Simulation summary

CoNbB in I4/mmm, no. 139 | r²SCAN | largest atomic moment 0.90 μB | magnetisation 0.00 T | size of the spin polarisation at Fermi level 0.0 % | lead of parallel spins over the best other order -9 meV per magnetic atom
VO(PO4) in P4/n | r2SCAN+rVV10 | bulk modulus 50 GPa
CuAg₃F₆ in I4/m, no. 87 | r²SCAN | formation energy -1.43 eV/atom
NaPd2O4 in Pm | PBEsol | density 5.39 g/cm³
GeOF2 in Cmc21 | r2SCAN+rVV10 | calculated least direct gap 3.93 eV
Ag₃NaS₂ in C2/m, no. 12 | r2SCAN+rVV10 | density 5.55 g/cm³ | energy above competing phases 54 meV/atom | cohesive energy 3.19 eV/atom
Ni₅EuAs₃ in Cmcm, no. 63 | r²SCAN (remark: the magnetic order is undecided) | net magnetic moment 0.00 μB/atom; vs observed: saturation moment per atom = 0.81 μB (orthorhombic LaCo5P3-type, in a saturating field, isothermal magnetisation)
SnLa₂Se₃ in P-4m2, no. 115 | HSEsol | net magnetic moment 0.00 μB/atom